Formula; Symmetry; Case; Functional; Remark; Result; experimental value
BaAgSO; Pmmm; -; HSE06; -; "density of states N(E) averaged over approximately EF ± 0.4 eV 0.169 states/eV per atom; highest Γ-point phonon frequency of the simulation cell 390.4 cm⁻¹"; -
Ge2Al3GaO8; P1; -; PBEsol; -; formation energy from the elements -2.24 eV per atom; -
Sr2PbSe3; P-3m1; -; PBEsol; -; "frequency of the lowest Γ-point optical mode (negative values denote imaginary frequencies) 47.40 cm⁻¹; lattice thermal conductivity at 300 K, averaged over x, y and z 1.940 W/m-K; lattice thermal conductivity κ⊥ (normal to c) at 300 K 1.976 W/m-K; c-axis phonon thermal conductivity κph at T = 300 K 1.869 W/m-K; mean phonon thermal conductivity κph at 300 K, excluding phonon-isotope scattering 1.957 W/m-K"; -
Hg4CdS5; I-4m2; -; HSE06; -; theoretical bandgap energy 0.68 eV; -
LiInSeTe; R3m; -; r2SCAN; -; average electron effective mass 0.15 m_e; -
Hf3Se3S2Te; P1; -; r²SCANh; doubtful: it includes the strain energy of another functional's geometry; ΔH_mix relative to Hf3Se5Te (R3) and Hf3S5Te (R3) -0.306 meV/atom; -
Ta2TiVSi4; Pmm2; -; PET-OMAD-S (machine-learned potential); -; frequency of the lowest Γ-point optical mode (negative values denote imaginary frequencies) 104.1 cm⁻¹; -
full-Heusler TaFe2Al; Fm-3m; +2.4% biaxial strain in the (110) plane; HSE12s; -; theoretical Eg^dir 1.473 eV; -
Co3Al; Fm-3m; -; optPBE-vdW; -; magnetization M 0.97 μB/atom; -
TiLi; P4/nmm; -; HISS; -; frequency of the lowest Γ-point optical mode (negative values denote imaginary frequencies) 108.9 cm⁻¹; -
HfTa2Ru3; P4/mmm; -; PBEsol; -; formation energy from the elements -0.43 eV per atom; -
SrCaO4; C2; +1.5% biaxial strain in the (001) plane; PBEsol; without LO-TO splitting; highest-frequency Γ mode without LO–TO splitting 874 cm⁻¹; -
AgAlO2; Pna21; uniaxially strained by +1.5% along [001]; evGW@r²SCAN; -; theoretical bandgap energy 3.11 eV; unstrained AgAlO2 (orthorhombic β, Pna21): band gap 2.95 eV
cubic double perovskite Ba2ErTaO6; -; -; r2SCAN; -; "density of states N(E) averaged over approximately EF ± 0.2 eV 0.818 states/eV per atom; DOS spin polarization near EF -100 %; largest single-site spin moment (m_max) 2.884 μ_B"; -
KRbNaInF6; F-43m; -; LDA+SOC; -; θD^el 341.9 K; -
chalcopyrite CuAlSe2; I-42d; +2.25% uniaxial strain along [110]; LC-ωPBE; -; theoretical bandgap energy 7.12 eV; unstrained CuAlSe2 (I-42d): band gap 2.61 eV (diffuse reflectance)
NaAcSbH; P-6m2; -; PBEsol; -; average electron effective mass 0.25 m_e; -
CdBe3SeTe3; Amm2; -; r²SCAN+SOC; -; average electron effective mass 0.22 m_e; -
HfTiSn2C4; P3m1; -; HSE06; -; θD^el 412.1 K; -
InAl4Sb3As2; R3m; -; mTASK; -; average electron effective mass 0.16 m_e; -
PtCu2In; I-4m2; -; SevenNet-0 (machine-learned potential); without LO-TO splitting; highest-frequency Γ mode without LO–TO splitting 178 cm⁻¹; -
LiMn2GaO4; I-42m; -; r2SCAN; "not the ground state; doubtful: the gap is so narrow that the bands may be inverted"; average electron effective mass 0.18 m_e; -
Mg3Pt2PdGa3; P-62m; -; HSEsol; -; volume 16.5 Å³/atom; -
HgZn4STe4; R3m; uniaxially strained by -0.5% along [1-100]; Stillinger-Weber (force field); -; volume 27.3 Å³/atom; -
KCaP; P4/nmm; -; PBEsol; -; volume 26.3 Å³/atom; -
CuAu-ordered GaAlAs2; P-4m2; -; HSE06; doubtful: it includes the strain energy of another functional's geometry; energy relative to the R3m phase 1.18 meV/atom; -
ScS; P-6m2; -; PET-OMAD-S (machine-learned potential); -; bulk modulus K 98 GPa; -
Sc3Pd2Zn3; P-62m; -; HSE06; -; theoretical bandgap energy 0.00 eV; -
TaNb2Cr2Mo; Cmmm; -2.4% biaxial strain in the (010) plane; SCAN; -; density of states N(E) averaged over approximately EF ± 0.2 eV 0.732 states/eV per atom; -
antiperovskite Ca3SnO; -; -0.75% (111) biaxial strain; B1WC; -; volume 21.6 Å³/atom; unstrained Ca3SnO (Pm-3m): volume 22.59 Å³/atom (diffraction)
AlIn3N2PAs; P1; -; HSE06; -; theoretical Eg^dir 0.986 eV; -
ZrPdIn5; P4/mmm; -; r²SCAN+SOC; -; volume 22.1 Å³/atom; -